First-principles data

Within HSE06+D3, CO₂ in No. 60 (remark: doubtful: two programs disagree under rVV10) is found to have an a of 4.861 Å and a lattice parameter b of 6.431 Å. Sn₂CuBa in No. 63 was studied in GGA-PBEsol, where its a equals 4.735 Å, its lattice parameter b equals 19.23 Å, its c equals 4.624 Å, its ρ_calc equals 6.913 g cm⁻³ and its avg. NN distance r_NN equals 2.862 Å. When Fe2Al3Si (Fd-3m) is measured, a = 10.806 Å (single crystal, single-crystal X-ray diffraction). Within r2SCAN meta-GGA, Fe2Al3Si in Fd-3m is found to have an a of 10.67 Å, a ρ_calc of 4.832 g cm⁻³ and an avg. NN distance r_NN of 2.407 Å. Within GGA-PBEsol, Ag3TeF8 in C222 is found to have an a of 5.620 Å, a lattice parameter b of 11.08 Å, a c of 6.970 Å, a ρ_calc of 4.614 g cm⁻³ and an avg. NN distance r_NN of 2.122 Å. Hg₃SnCd₂Te₆ in No. 8 (pressure: 6 GPa) was studied in r2SCAN meta-GGA, where its a equals 13.96 Å, its lattice parameter b equals 4.202 Å, its c equals 11.91 Å, its ρ_calc equals 9.011 g cm⁻³, its avg. NN distance r_NN equals 2.942 Å and its smallest first-neighbour distance of tin equals 2.961 Å. Within r2SCAN meta-GGA, AgZr₂Hf in No. 123 (-2% equibiaxial strain in (110)) is found to have an a of 3.190 Å, a c of 8.251 Å, a ρ_calc of 9.280 g cm⁻³, an avg. NN distance r_NN of 2.996 Å, a smallest first-neighbour distance of silver of 2.971 Å and a longest center-to-vertex distance in the Ag coordination polyhedron of 3.190 Å. PbSrPBr in R3m (+1% uniaxial strain along [1-100]) was studied in r²SCAN+rVV10, where its a equals 4.278 Å, its c equals 23.59 Å, its ρ_calc equals 5.439 g cm⁻³, its avg. NN distance r_NN equals 2.948 Å, its smallest first-neighbour distance of phosphorus equals 2.841 Å and its longest center-to-vertex distance in the P coordination polyhedron equals 3.037 Å. Experiment gives SeO2 (selenolite, tetragonal, P42/mbc) at ambient pressure a density of 4.161 g/cm³ (299 K, X-ray diffraction). Experiment gives SeO2 (tetragonal, P42/mbc) at ambient pressure a = 8.353, c = 5.051 Å. SeO₂ in No. 135 (pressure: 1.5 GPa) was studied in r²SCAN+D3(BJ), where its a equals 8.135 Å, its c equals 5.032 Å, its ρ_calc equals 4.426 g cm⁻³, its avg. NN distance r_NN equals 1.695 Å, its smallest first-neighbour distance of selenium equals 1.641 Å and its longest center-to-vertex distance in the Se coordination polyhedron equals 1.803 Å. Experimentally, PbO2 (Fm-3m) has a = 5.349 Å (fluorite). Experimentally, PbO2 (P42/mnm) has a density of 9640 kg/m³ (298 K). PbO2 in Fm-3m was studied in r2SCAN meta-GGA, where its a equals 5.330 Å, its ρ_calc equals 10.49 g cm⁻³ and its avg. NN distance r_NN equals 2.308 Å. Within HSE06 hybrid DFT, Be2SnGePAs3 in P1 is found to have an a of 5.440 Å, a lattice parameter b of 5.442 Å, a c of 6.681 Å, a ρ_calc of 4.770 g cm⁻³, an avg. NN distance r_NN of 2.270 Å and a smallest first-neighbour distance of germanium of 2.360 Å. VSn₂Al₃Ca₃O₁₄ in No. 150 was studied in r2SCAN meta-GGA, where its a equals 8.171 Å, its c equals 4.954 Å, its ρ_calc equals 4.136 g cm⁻³ and its avg. NN distance r_NN equals 1.892 Å. AlZn₃La₁₂ in No. 123 was studied in r2SCAN meta-GGA, where its a equals 4.963 Å, its c equals 19.79 Å, its ρ_calc equals 6.441 g cm⁻³ and its avg. NN distance r_NN equals 3.491 Å.